[PBE] bcc Fe (space group Im-3m): cell volume per atom = 11.5 A^3/atom; vs expt.: volume 11.78 Å³/atom (diffraction)
[MACE-MPA-0 (machine-learned potential)] scandium gallium arsenide (Sc3GaAs4) (space group P3m1) (remark: doubtful): G_H = 16.44 GPa, VRH Young's modulus = 45.11 GPa, Poisson's ratio ν_H in the Hill approximation = 0.371